Calculated properties

1. Cu2Te (#12): r2SCAN+D3(BJ) lattice constant a 7.785 Å, lattice constant b 3.878 Å, lattice constant c 7.409 Å, density 7.665 g/cm³, mean distance to the nearest neighbour 2.515 Å, β of the conventional cell 99.41 ° [experiment: Cu2Te (hexagonal, P6/mmm): density = 7.27 g/cm³]
2. Ti5Co6Ta (#65): GGA-PBEsol lattice constant a 4.168 Å, lattice constant b 12.50 Å, lattice constant c 5.925 Å, density 8.324 g/cm³, mean distance to the nearest neighbour 2.538 Å, shortest distance from Ti to its first shell of neighbours 2.530 Å
3. In3Ru (#136), (110)-plane biaxial strain: +0.75%: HSE06 hybrid DFT lattice constant a 7.017 Å, lattice constant c 7.320 Å, density 8.211 g/cm³, mean distance to the nearest neighbour 2.672 Å, shortest distance from In to its first shell of neighbours 2.640 Å, longest distance from In to its first shell of neighbours 2.786 Å [experiment: unstrained In3Ru (P42/mnm): a = 7.003, c = 7.247 Å (diffraction)]
4. Ag3Pt3La2 (#38), (001)-plane biaxial strain: +1.2%: r2SCAN meta-GGA lattice constant a 4.648 Å, lattice constant b 5.915 Å, lattice constant c 12.52 Å, density 11.45 g/cm³, mean distance to the nearest neighbour 2.887 Å, shortest distance from Ag to its first shell of neighbours 2.833 Å
5. Sc2BC2 (#139), (001)-plane biaxial strain: -0.75%: GGA-PBEsol lattice constant a 3.277 Å, lattice constant c 10.62 Å, density 3.632 g/cm³, mean distance to the nearest neighbour 1.779 Å, shortest distance from C to its first shell of neighbours 1.484 Å, longest distance from C to its first shell of neighbours 1.484 Å [experiment: unstrained Sc2BC2 (I4/mmm): a = 3.326, c = 10.674 Å (diffraction)]
6. Ni4Zr3Ge4 (#71), (001)-plane biaxial strain: -2.4%: r2SCAN meta-GGA lattice constant a 3.824 Å, lattice constant b 6.344 Å, lattice constant c 13.15 Å, density 8.319 g/cm³, mean distance to the nearest neighbour 2.463 Å, shortest distance from Ge to its first shell of neighbours 2.350 Å
7. Hg3Zn3Se4Te2 (P3m1), -3% uniaxial strain along [0001]: r2SCAN meta-GGA lattice constant a 4.334 Å, lattice constant c 20.42 Å, density 6.845 g/cm³, mean distance to the nearest neighbour 2.533 Å, shortest distance from Te to its first shell of neighbours 2.631 Å, longest distance from Te to its first shell of neighbours 2.784 Å
8. In4Sc5Ge (#123), (110)-plane biaxial strain: -3%: r2SCAN meta-GGA lattice constant a 3.200 Å, lattice constant c 20.39 Å, density 6.028 g/cm³, mean distance to the nearest neighbour 2.973 Å, shortest distance from Ge to its first shell of neighbours 2.823 Å, longest distance from Ge to its first shell of neighbours 3.200 Å
9. Al3Mo2 (#139), at 1.5 gigapascals: r2SCAN meta-GGA lattice constant a 3.313 Å, lattice constant c 13.76 Å, density 5.997 g/cm³, mean distance to the nearest neighbour 2.633 Å, shortest distance from Mo to its first shell of neighbours 2.548 Å, longest distance from Mo to its first shell of neighbours 2.907 Å
10. CsCl-type RuTa, at 1.5 gigapascals: r2SCAN meta-GGA lattice constant a 3.153 Å, density 14.94 g/cm³, mean distance to the nearest neighbour 2.731 Å, shortest distance from Ta to its first shell of neighbours 2.731 Å, longest distance from Ta to its first shell of neighbours 2.731 Å, change in volume -0.550 % [experiment: RuTa (L1_0, P4/mmm) at ambient pressure: density = 14.83 g/cm³; RuTa (Pm-3m) at ambient pressure: a = 3.187 Å (diffraction)]
11. NiFe3 (#71), at 4 gigapascals: GGA-PBEsol lattice constant a 2.868 Å, lattice constant b 3.893 Å, lattice constant c 7.770 Å, density 8.660 g/cm³, mean distance to the nearest neighbour 2.398 Å, shortest distance from Fe to its first shell of neighbours 2.392 Å
12. In2Au2Sb (#164), (0001)-plane biaxial strain: +2%: r2SCAN meta-GGA lattice constant a 4.549 Å, lattice constant c 6.795 Å, density 10.16 g/cm³, mean distance to the nearest neighbour 2.828 Å, shortest distance from Au to its first shell of neighbours 2.782 Å
13. Cu6GeO8 (Fm-3m), at 6 GPa: r2SCAN meta-GGA lattice constant a 8.918 Å, density 5.449 g/cm³, mean distance to the nearest neighbour 1.894 Å
14. SnHgNa2S2Te2 (#42): HSE06 hybrid DFT lattice constant a 8.366 Å, lattice constant b 8.980 Å, lattice constant c 13.84 Å, density 4.375 g/cm³, mean distance to the nearest neighbour 2.611 Å, shortest distance from Na to its first shell of neighbours 2.733 Å
15. cubic TiSrO3, (111)-plane biaxial strain: +1.2%: GGA-PBEsol lattice constant a 3.913 Å, density 5.088 g/cm³, mean distance to the nearest neighbour 2.115 Å, shortest distance from Ti to its first shell of neighbours 1.956 Å, longest distance from Ti to its first shell of neighbours 1.956 Å, strain normal to the (111) plane -0.754 % [experiment: unstrained TiSrO3 (cubic perovskite, Pm-3m): a = 3.904 Å, density = 5.116 g/cm³ (X-ray density)]
16. Ni2Au2In3Sn (Pmm2): GGA-PBEsol lattice constant a 3.405 Å, lattice constant b 4.091 Å, lattice constant c 10.43 Å, density 11.14 g/cm³, mean distance to the nearest neighbour 2.654 Å
17. IrSi (#14), (001)-plane biaxial strain: -1.2%: r2SCAN meta-GGA lattice constant a 4.549 Å, lattice constant b 4.482 Å, lattice constant c 5.811 Å, density 13.39 g/cm³, mean distance to the nearest neighbour 2.392 Å, shortest distance from Ir to its first shell of neighbours 2.392 Å [experiment: unstrained IrSi (Pnma): density = 13.1 g/cm³]
18. Ba2Si3O8 (#4), (001)-plane biaxial strain: -1.5%: r2SCAN meta-GGA lattice constant a 12.28 Å, lattice constant b 4.622 Å, lattice constant c 14.15 Å, density 4.032 g/cm³, mean distance to the nearest neighbour 1.770 Å, shortest distance from O to its first shell of neighbours 1.580 Å [experiment: unstrained Ba2Si3O8 (P21/c): density = 3.93 g/cm³]
19. C6HI2N3O6 (#5): rVV10 lattice constant a 10.41 Å, lattice constant b 8.190 Å, lattice constant c 6.387 Å, density 2.884 g/cm³, mean distance to the nearest neighbour 1.365 Å, β of the conventional cell 100.6 °
20. Sn2Fe3 (#166): GGA-PBEsol lattice constant a 5.248 Å, lattice constant c 19.44 Å, density 8.703 g/cm³, mean distance to the nearest neighbour 2.569 Å [experiment: a = 5.344, c = 19.845 Å (rhombohedral)]
21. h-BN (#194), (0001)-plane biaxial strain: -1.5%: r2SCAN+rVV10 lattice constant a 2.464 Å, lattice constant c 6.510 Å, density 2.408 g/cm³, mean distance to the nearest neighbour 1.422 Å, shortest distance from B to its first shell of neighbours 1.422 Å, longest distance from B to its first shell of neighbours 1.422 Å [experiment: unstrained BN (hexagonal layered (h-BN), P63/mmc): a = 2.504, c = 6.658 Å (powder, 300 K, x-ray diffraction); unstrained BN (hexagonal, P63/mmc): density = 2.27 g/cm³ (theoretical density)]
22. Ni3AgSn2Sb (Cm): r2SCAN meta-GGA lattice constant a 12.11 Å, lattice constant b 4.130 Å, lattice constant c 5.041 Å, density 8.833 g/cm³, mean distance to the nearest neighbour 2.539 Å, β of the conventional cell 106.4 °
23. ScCuF4 (#215), at 4 gigapascals: r2SCAN meta-GGA (remark: doubtful) lattice constant a 4.471 Å, density 3.429 g/cm³, mean distance to the nearest neighbour 1.912 Å, mean distance from the Sc site to its 4 nearest neighbours 1.900 Å
24. PdNb5TiTa (#71), under uniaxial strain of +2.4% in the [100] direction: r2SCAN meta-GGA lattice constant a 6.634 Å, lattice constant b 6.439 Å, lattice constant c 6.524 Å, density 9.531 g/cm³, mean distance to the nearest neighbour 2.829 Å, shortest distance from Pd to its first shell of neighbours 2.829 Å